r2SCAN meta-GGA run on orthorhombic SnCoSc(101) surface [Pnma] (remark: on (101), next to Co and Sc) finished: final-state energy for CH4 dissociation onto adjacent sites (r2SCAN) = -0.16 eV
r2SCAN meta-GGA run on orthorhombic titanium(IV) oxysulfate [Pnma] finished: D_calc = 2.77 g/cm3, energy relative to competing phases = 7 meV per atom, energy of cohesion = 5.31 eV/atom [experimental value: TiO(SO4) (orthorhombic, Pmn21): density 2.96 g/cm³]
r2SCAN meta-GGA run on cubic Bi13O20 [I23] (remark: the magnetic order is undecided) finished: net magnetic moment μ = 0.0 μ_B/atom
the study of doping limits (r2SCAN, against HSE06's band edges) run on monoclinic Sr2Si5N8 [Cc] finished: upper limit of the Fermi level under n-type doping, measured down from the CBM = 0.44 eV, Fermi-level limit for hole doping, measured upward from the top of the valence band = 0.35 eV
r2SCAN meta-GGA run on trigonal barium zinc niobium oxide(0001) surface [P-3m1] finished: E_surf = 1.0 J m⁻²
r2SCAN meta-GGA run on cubic SnPdZr [F-43m] finished: D_calc = 8.18 g/cm3, energy relative to competing phases = -164 meV per atom, energy of cohesion = 5.21 eV/atom [experimental value: density 8.32 g/cm³ (AgAsMg type, powder, X-ray density)]
r2SCAN0 run on monoclinic Li2ZrO3 [C2/c] finished: calculated energy band gap = 6.7 eV [experimental value: smallest direct gap 5.5 eV (powder, UV-vis diffuse reflectance)]
r2SCAN meta-GGA run on Sc5Te4 [I4/m], no spin finished: bulk elastic modulus = 46 GPa
r2SCAN meta-GGA run on GaTi8N4 [I4/m], (130) surface finished: E_surf = 2.2 J m⁻²
r2SCAN+rVV10 run on Mg2ZnAs2 [P3m1] finished: shear modulus = 32 GPa, E-modulus = 83 GPa
r2SCAN meta-GGA run on hexagonal Ni2Co3Y(0001) surface [P6/mmm] finished: E_surf = 2.2 J m⁻²
r2SCAN, against HSE06's band edges run on MgGaAlO4 [P4122], Mg on Ga's site finished: acceptor level position above E_v = 1.67 eV, deepest defect transition level, from the nearer of the VBM and CBM = 1.67 eV